Simulation summary

MgHgSn2As4 (magnesium mercury tin arsenide) in I-4 by G0W0 with spin-orbit coupling → calculated bandgap 0.3 eV
Na3HI2 in Pnma by HSE06 → calculated bandgap 4.5 eV
YBiO3 in R-3 by DD-RSH-CAM with spin-orbit coupling → calculated bandgap 5.1 eV [observed: YBiO3 (defective fluorite-type cubic, Fm-3m): smallest direct gap = 3.6 eV (film, spectroscopic ellipsometry and optical transmission)]
intermetallic Ni4Zn3Pb in P4/nmm by r2SCAN → calculated bandgap 0.0 eV
CuAlTeS in Cc by HSE06 with spin-orbit coupling → calculated bandgap 2.3 eV
MgHfO3 (magnesium hafnium oxide) in R3c by r2SCAN → calculated bandgap 5.9 eV
BiAuO2 in Immm by r2SCAN → calculated bandgap 0.5 eV
IrAsSe in Pmn2_1 by r2SCAN+rVV10 → calculated bandgap 0.7 eV